First-principles data

r2SCAN+rVV10 predicts that ScNiAg3Bi3 in P3m1 has a mean atomic volume of 22.5 Å3/atom.
r2SCAN+U+rVV10 gives Sn3VO5 in P21/c, #14 a mean atomic volume of 15.5 Å3/atom.
r2SCAN predicts that InGaO in P21/c has a mean atomic volume of 19.2 Å3/atom.
r2SCAN gives Sr2Mg3O5 in C2/m a mean atomic volume of 12.4 Å3/atom.
r2SCAN gives Tl4O(CO3) in P-1, #2 a mean atomic volume of 20.6 Å3/atom.
In the lab, InVO4 (Cmcm) shows a volume of 13.53 Å³/atom (diffraction). r2SCAN predicts that InVO4 in Pmc21, #26 (treated as non-magnetic) has a mean atomic volume of 11.9 Å3/atom.
r2SCAN predicts that TaMoC2 in R-3m, #166 has a mean atomic volume of 10.7 Å3/atom.
r2SCAN+U+rVV10 predicts that MoF4 in P21/c, #14 has a mean atomic volume of 12.9 Å3/atom.